Within r2SCAN meta-GGA, Ag$_3$IrC$_6$N$_6$ (Im$\bar{3}$m, cubic) is found to have an E$_f$ of 0.33 eV atom⁻¹.

Within r2SCAN+rVV10, K$_2$HCl (P4/mmm, tetragonal) is found to have a ρ of 1.71 g/cc, an energy above the lowest-energy combination of other phases of 36 meV atom⁻¹ and an energy of cohesion of 2.64 eV atom⁻¹.

Within HSE06 hybrid DFT, the rubidium potassium chloride RbKCl$_2$ (Fm$\bar{3}$m, cubic) is found to have a calculated direct band gap of 6.64 eV.

Within r2SCAN meta-GGA, the calcium gold oxide CaAu$_2$O$_4$ (I4$_1$/a, tetragonal) is found to have a ρ of 9.09 g/cc, an energy above the lowest-energy combination of other phases of -215 meV atom⁻¹ and an energy of cohesion of 4.14 eV atom⁻¹.

Within HSE06 hybrid DFT, the barium calcium bromide Ba$_2$CaBr$_6$ (P$\bar{6}$2m, hexagonal) is found to have a calculated direct band gap of 4.51 eV.

CsTiBO4 (Imm2) was studied in r2SCAN meta-GGA, where its magnetic moment per atom equals 0.00 μB/atom.

the lithium magnesium fluoride LiMgF$_3$ (P$\bar{1}$, triclinic) was studied in r2SCAN meta-GGA, where its magnetic moment per atom equals 0.00 μB/atom.

the strontium rhenium oxide SrRe$_2$O$_8$ (P$\bar{3}$, trigonal) was studied in r2SCAN, of the electrons alone, at long wavelengths, where its refractive index equals 1.583 and its Δn equals 0.015.

As measured, BiLaOS2 (layered BiS2-type, P4/nmm) has a band gap of 1.1 eV (ceramic, 300 K, ultraviolet photoemission). Within HSE06 hybrid DFT, monoclinic BiLaOS$_2$ is found to have a calculated direct band gap of 1.25 eV.

Within r2SCAN meta-GGA, the calcium aluminum silicide Ca$_3$Al$_2$Si$_4$ (P$\bar{6}$2m, hexagonal) is found to have a bandwidth of hyperbolic dispersion of 0.00 eV, a chroma √(a*² + b*²) of 17, a color coordinate L* of 61, a redness (a*) of 10, a b* value of -14 and a minimum plasma frequency over polarization directions of 3.08 eV.

Within rev-vdW-DF2, ThPoTe3 (P4/nmm) is found to have a ρ of 8.30 g/cc, an energy above the lowest-energy combination of other phases of 37 meV atom⁻¹ and a N(E$_F$) of 0.46 per eV per atom.

Within r2SCAN meta-GGA, NaGeP (R3m, rhombohedral) is found to have a mean atomic volume of 21.8 Å3/atom.

BaSiN2 (Cmce) was studied in r2SCAN meta-GGA, where its magnetic moment per atom equals 0.00 μB/atom.

MgBe2V2O8 (P-3) was studied in r2SCAN meta-GGA, where its ρ equals 3.15 g/cc, its energy above the lowest-energy combination of other phases equals 13 meV atom⁻¹ and its energy of cohesion equals 5.94 eV atom⁻¹.

the lithium tantalum tungsten oxide LiTaWO$_6$ (P$\bar{4}$2$_1$m, tetragonal) was studied in r2SCAN meta-GGA (remark: without LO-TO splitting), where its highest Γ-point phonon frequency equals 980 cm-1.

ThHf$_2$ intermetallic (P6/mmm, hexagonal) was studied in r2SCAN meta-GGA, where its E$_f$ equals 0.19 eV atom⁻¹.